Simulation summary

cobalt(II) fluoride (CoF2) (P-31m) by r²SCAN+U+rVV10 => calculated lowest direct bandgap 3.86 eV
Ba3Sm4O9 (R3) by r²SCANh (remark: 4f levels left out) => calculated band-gap energy 4.77 eV
Mn3Rh3Si2B (P-62m) by r2SCAN meta-GGA => net magnetic moment μ 1.41 μB/atom
CrVSiO5 (C2/c) by HSE06 hybrid DFT => calculated lowest direct bandgap 3.42 eV, mass per unit volume 4.00 g/cm^3, ΔE vs. competing phases -1 meV/atom
CuBS2 (R-3m) by r2SCAN meta-GGA => ΔH_f 0.21 eV atom⁻¹
Ga5Ge3 (P2/m), no spin by r2SCAN meta-GGA => volume per atom 21.4 Å^3/atom
Sc4Fe7Si (P-3m1), double counting: fixed, bands: pbesol, kelvin: 600 by PBEsol+DMFT at 600 K with a fixed double counting => smaller of the magnetic-ion shares of the valence and conduction band edge states in DMFT, taken as 0 when no gap exists or a wide band sets it 0.00 %
sulfur (S) (P4/n) by r2SCAN meta-GGA => ε_∞ (r2SCAN) 4.13
BeB2O4 (I-4) by r2SCAN meta-GGA => calculated lowest direct bandgap 7.93 eV
TiNiGe (P63mc) by r2SCAN meta-GGA => volume per atom 14.0 Å^3/atom
zirconium(IV) carbonate (Zr(CO3)2) (Amm2) by r²SCAN+rVV10 => ΔH_f -2.12 eV atom⁻¹
In2Sn3Si2 (Cmc21) by r2SCAN meta-GGA => net magnetic moment μ 0.00 μB/atom
ZrW2O7 (Pc) by r²SCAN+rVV10 => mass per unit volume 8.24 g/cm^3, ΔE vs. competing phases 50 meV/atom, atomisation energy per atom 6.95 eV atom⁻¹, N(E_F) 0.12 per eV per atom
LaPtIn (P-62m) by r2SCAN meta-GGA => calculated band-gap energy 0.00 eV [measured: band gap = 0 eV (a metal, no gap)]
Li2V(PO4)F2 (P21/m) by r²SCAN+U (remark: the magnetic order is undecided) => largest atomic magnetic moment 1.53 μB, magnetisation μ_0M 0.19 T, energy of the lowest non-ferromagnetic order relative to the ferromagnetic state 0.0 meV per magnetic atom
RbAgSnBi2 (I4/mmm) by r2SCAN meta-GGA => mass per unit volume 7.20 g/cm^3, ΔE vs. competing phases 121 meV/atom, atomisation energy per atom 2.38 eV atom⁻¹, N(E_F) 0.43 per eV per atom